rhombohedral InAl7As5Bi3 [R3m], in the unit cell of InAl7As5Sb3
functional: r²SCAN
remark: without LO-TO splitting
top zone-centre optical mode: 386 cm-1

tetragonal ZnMnSi [I4/mmm]
functional: PBEsol+SOC
DOS near E_F (about ±0.2 eV): 0.643 states/eV per atom
max. atomic spin moment m_s: 0.431 μB
maximum on-site orbital magnetic moment (absolute value): 0.013 μB

Al4AsSb3 [P-4m2]
functional: SCAN
CBM effective mass: 0.19 m_0

Si5C2Ge2Sn [R3m]
functional: r2SCAN+SOC
enthalpy of formation: 0.47 eV/atom

cubic NbSi [P213]
functional: rSCAN
atomic volume: 16.0 Å³/atom

tetragonal Zn3LiBa4Ge4 [I-42m]
functional: PBEsol
theoretical E_gap: 0.00 eV

monoclinic ordered SrGa1.5Al0.5 [Cm]
functional: PBEsol
remark: without LO-TO splitting
top zone-centre optical mode: 261 cm-1

hexagonal Ti2Ta3CN4 [P-6m2], in the unit cell of Ta3V2CN4
functional: r2SCAN-L
DOS near E_F (about ±0.2 eV): 0.334 states/eV per atom
spin polarisation near the Fermi level: 43.45 %
max. atomic spin moment m_s: 0.482 μB

orthorhombic Cu2SO [Fmmm]
functional: r²SCAN
mean bond length at the S site for 4-fold coordination: 2.190 angstrom

Zr2CO [R-3m], at 2 GPa
functional: LDA
DOS near E_F (about ±0.2 eV): 0.291 states/eV per atom
Fermi velocity averaged over the Fermi surface: 6.940 10⁵ m/s

hexagonal GaTlSSe [P63mc], (0001)-plane biaxial strain: +3.6%, cell clamped out of plane
functional: TPSSh
remark: doubtful
theoretical direct band gap: 0.522 eV

monoclinic ZnTeO4 [P2/c]
functional: PBEsol
bulk modulus B_0: 139 GPa

cubic CaBrF [F-43m]
functional: PBEsol
remark: doubtful: the cell and its end members may not have kept one structure
excess enthalpy over a mechanical mixture of Fm-3m CaF2 and Fm-3m CaBr2: 321.5 meV per atom

tetragonal InLu2La [P4/mmm]
functional: PBEsol
enthalpy of formation: -0.23 eV/atom

orthorhombic ZnNi2Sc2 [Immm]
functional: WC
DOS near E_F (about ±0.2 eV): 0.654 states/eV per atom

triclinic ordered In0.5Ga0.25Al0.25Sb0.75As0.25 [P1], +2% equibiaxial strain in (001)
functional: HSE06
atomic volume: 30.8 Å³/atom

trigonal FeInPbF6 [P3m1]
functional: HSE06
minimum optical phonon frequency ω_min at the Γ point (imaginary modes negative): -34.75 cm-1

α-Ti [P63/mmc]
functional: AM05
DOS near E_F (about ±0.2 eV): 1.112 states/eV per atom
Fermi velocity averaged over the Fermi surface: 2.738 10⁵ m/s
ħω_p (directional average): 3.935 eV
in-plane Drude plasma frequency: 3.899 eV
c-axis unscreened plasma energy: 4.006 eV
orientation-averaged ρλ product: 11.38 10⁻¹⁶ Ω m²
measured: plasma energy = 2.52 eV (Drude fit by eye to infrared optical constants)

tetragonal Ni2RuV [P4/mmm]
functional: r²SCAN
enthalpy of formation: -0.20 eV/atom

rhombohedral WCu2MgO6 [R3]
functional: PBEsol
theoretical E_gap: 0.00 eV

orthorhombic Ga4N2AsSb [Pmm2]
functional: WC
remark: doubtful: it includes the strain energy of another functional's geometry
enthalpy of formation: 0.01 eV/atom

trigonal Zr2Ta4C3 [P3m1]
functional: PET-OMAD-S (machine-learned potential)
minimum optical phonon frequency ω_min at the Γ point (imaginary modes negative): 38.98 cm-1

cubic MoLaRa2O6 [Fm-3m], -1% equibiaxial strain in (001)
functional: PET-MAD-S 1.6 (machine-learned potential)
minimum optical phonon frequency ω_min at the Γ point (imaginary modes negative): -40.21 cm-1

cubic ordered In0.25Ga0.75Sb [P-43m]
functional: r²SCAN
remark: doubtful: the gap is so narrow that the bands may be crossed or inverted
theoretical E_gap: 0.10 eV
measured: In0.25Ga0.75Sb (alloy, F-43m): band gap = 0.5 eV (polycrystal, 300 K, electrical and optical)